First-principles data

Compound	Space group	Case	lab value	Method	Remark	Result
MgSnO3	R32, rhombohedral	-	-	SevenNet-l3i5 (machine-learned potential)	-	volume 11.7 Å³/atom
CsPbI2Br	P4/mmm, tetragonal	at 4 GPa	-	PBEsol	-	ΔV/V0 -13.92 %
MnFePt6	P4/mmm, tetragonal	+2% biaxial strain in the (001) plane	-	PBE	-	volume 15.3 Å³/atom
B2 CuZn	-	-	volume 12.77 Å³/atom (diffraction)	revPBE	-	volume 13.3 Å³/atom
HfNiGeSi	Pm, monoclinic	-	-	PBE	-	volume 15.9 Å³/atom
TaNbCN	R3m, rhombohedral	-	-	PBE	-	density of states within about 0.2 eV of the Fermi energy 0.299 states/eV per atom; average band velocity magnitude at EF 7.917 10⁵ m/s
InCuP2O6	C2, monoclinic	-	-	PBE+D3	-	enthalpy of formation -1.50 eV atom⁻¹
ScYN2	P4/mmm	on the lattice of ScInN2	-	PBEsol	doubtful	C44 145.0 GPa; Hill-averaged Poisson ratio 0.228; longitudinal acoustic velocity (polycrystalline average) 9.115 km/s; polycrystalline transverse sound velocity 5.409 km/s; Debye temperature (elastic) 780.3 K
Zr4PtZn	C2/m, monoclinic	-	-	SevenNet-0 (machine-learned potential)	-	volume 20.4 Å³/atom
alpha-quartz SiO2	-	-	-	SevenNet-l3i5 (machine-learned potential)	-	energy relative to the C2/c phase 5.31 meV/atom
Li6NAs	P-6m2, hexagonal	-	-	HSE06	-	calculated VBM–CBM gap 0.94 eV
raspite-type PbWO4	-	-	optical gap 3.75 eV (6 K, exciton band from reflectance with Kramers-Kronig analysis)	r2SCAN	-	calculated VBM–CBM gap 2.84 eV
Si2CGe	Pmn21, orthorhombic	+0.75% biaxial strain in the (001) plane	-	PBEsol	-	calculated VBM–CBM gap 0.00 eV
SrLa2P2Cl2	Cc, monoclinic	+0.5% biaxial strain in the (001) plane	-	PBEsol	-	volume 25.7 Å³/atom
NbWSi4	C2/m, monoclinic	+1.5% uniaxial strain along [010]	-	PBE	-	a 8.649 Å; cell length b 3.303 Å; lattice parameter c 6.479 Å; theoretical density 7.524 g/cm3; average nearest-neighbor distance 2.660 Å; shortest W nearest-neighbour distance 2.655 Å
Zn3O2Te	Imm2	-	-	MACE-MPA-0 (machine-learned potential)	-	enthalpy of formation -1.02 eV atom⁻¹
L12 PaIr3	-	+2.4% biaxial strain in the (001) plane	unstrained PaIr3 (Pm-3m): volume 16.57 Å³/atom (diffraction)	PET-MAD-S 1.6 (machine-learned potential)	-	volume 17.5 Å³/atom
ZrTi2GeO8	Cm, monoclinic	+3% shear strain between [100] and [010]	-	LDA	doubtful	average electron effective mass 0.99 m_e
Sr2Ga3Al5	P2, monoclinic	at 1 GPa	-	PBEsol	-	a 6.174 Å; cell length b 6.192 Å; lattice parameter c 6.276 Å; theoretical density 4.104 g/cm3; average nearest-neighbor distance 2.728 Å; shortest Sr nearest-neighbour distance 3.291 Å
HfZrTi2N4	R3m, rhombohedral	+3% biaxial strain in the (0001) plane	-	r2SCAN	-	density of states within about 0.2 eV of the Fermi energy 0.361 states/eV per atom
AlBP2	P3m1, trigonal	-	-	MACE-MPA-0 (machine-learned potential)	-	enthalpy of formation -0.18 eV atom⁻¹
WMoO6	P4/mmm, tetragonal	at 8 GPa	-	PET-OMat-S (machine-learned potential)	-	volume 13.6 Å³/atom
antiperovskite MgCo3C	Pm-3m, cubic	-	-	PBEsol	-	density of states within about 0.2 eV of the Fermi energy 0.694 states/eV per atom; spin polarization around the Fermi energy -52.27 %; G_Hill 125.3 GPa; isotropic Young's modulus in the Voigt–Reuss–Hill (VRH) scheme 315.7 GPa; C11 443.4 GPa; C12 106.4 GPa
YLuO3	P3m1, trigonal	-	-	GW (G₀W₀@PBE)	doubtful: the result may have an error that comes from the set-up or the analysis	calculated VBM–CBM gap 4.45 eV
NdCoB2	Pmn21, orthorhombic	-	-	PBE	-	theoretical density 7.347 g/cm3; average nearest-neighbor distance 2.052 Å; a 3.084 Å; cell length b 5.330 Å; lattice parameter c 6.183 Å; average distance from the Nd site to its 7 nearest neighbors 2.894 Å
columbite TiO2	-	-3% biaxial strain in the (010) plane	unstrained TiO2 (anatase, I41/amd): electron mass 1 m_e (approximate)	PBE	doubtful	average electron effective mass 2.14 m_e
MnFeNi6	P4/mmm, tetragonal	-	-	PBEsol	-	a 3.505 Å; lattice parameter c 7.016 Å; theoretical density 8.917 g/cm3; average nearest-neighbor distance 2.466 Å
ScGa2AlO6	R3, rhombohedral	-	-	SevenNet-l3i5 (machine-learned potential)	-	G_Hill 84.16 GPa; isotropic Young's modulus in the Voigt–Reuss–Hill (VRH) scheme 220.1 GPa; C11 335.2 GPa; C12 156.0 GPa; C13 111.4 GPa; C33 298.3 GPa
Mn3NiCu2Al6	P2/m, monoclinic	at 3 GPa	-	PBE	-	a 7.117 Å; cell length b 2.783 Å; lattice parameter c 8.362 Å; theoretical density 5.585 g/cm3; average nearest-neighbor distance 2.538 Å; shortest Cu nearest-neighbour distance 2.563 Å
Ta2NbN3	Pmm2	-	-	PET-OMat-S (machine-learned potential)	-	enthalpy of formation -1.14 eV atom⁻¹
BaSrTi2O6	Pm, monoclinic	-	BaSrTi2O6 (alloy, Pm-3m): smallest direct gap 3.96 eV (film, optical transmittance)	PBEsol	-	calculated direct band gap 2.356 eV
Cd2InP	Cmcm, orthorhombic	-	-	MACE-MPA-0 (machine-learned potential)	without LO-TO splitting	highest-frequency Γ mode without LO–TO splitting 235 1/cm